Computed values

compound, symmetry, expt., method, bulk modulus [GPa]
Pd₂YCa, P4/mmm, -, HSE, 61
InMgCa, P4/nmm, -, HSE, 35
Eu2PdPtGe6, Amm2, -, MACE-MPA-0 (machine-learned potential), 74
InCuBe₂Te₄, I-42m, -, GGA-PBEsol, 55
Bi₄Zr₄Cd₃Zn, I4mm, -, PET-OMat-S (machine-learned potential), 52
gold(I) sulfide, Pn-3m, "bulk modulus 18.6 GPa (cubic cuprite-type, powder, 300 K, diamond-anvil cell synchrotron XRD)", GGA-PBEsol, 82
In2AlNSb2, P3m1, -, HSEsol, 62
Ni2In, Fd-3m, -, GGA-PBEsol, 159
Sc₃As₂Bi, P-3m1, -, r²SCAN, 81
Mo₅Nb₃, P4mm, -, GGA-PBEsol, 242
Al₂Ga₄N₃As₃, P-4m2, -, GGA-PBEsol, 108
InSbCl₆, P312, -, rVV10, 13
ZnNaSeH, R-3m, -, PET-OMAD-S (machine-learned potential), 34
Au₅Mn, Cmmm, -, GGA-PBEsol, 163
YLa₃O, Pm-3m, -, SevenNet-l3i5 (machine-learned potential), 54
Ge₅SSe₂Te₂, R3m, -, PET-OMAD-S (machine-learned potential), 43